{"compound": "zinc-blende CdTe", "space_group": "F-43m", "lab value": "band gap 1.44 eV (298 K), band gap 1.44 eV (β, 300 K)", "method": "QSGW with the vertex", "band gap by QSGW with the vertex [eV]": 1.88, "least direct gap by QSGW with the vertex [eV]": 1.88}
{"compound": "cubic BaSnO3", "space_group": "Pm-3m, No. 221", "lab value": "band gap 2.99 eV (cubic perovskite, single crystal, 300 K, optical absorption), smallest direct gap 3.5 eV (single crystal, onset of direct absorption, approximate, ellipsometry)", "method": "QSGW with the vertex", "band gap by QSGW with the vertex [eV]": 3.73, "least direct gap by QSGW with the vertex [eV]": 4.13}
{"compound": "Ba4Au2Sc2HfO8", "space_group": "I4/mmm", "method": "QSGW with the vertex", "band gap by QSGW with the vertex [eV]": 2.96, "least direct gap by QSGW with the vertex [eV]": 3.48}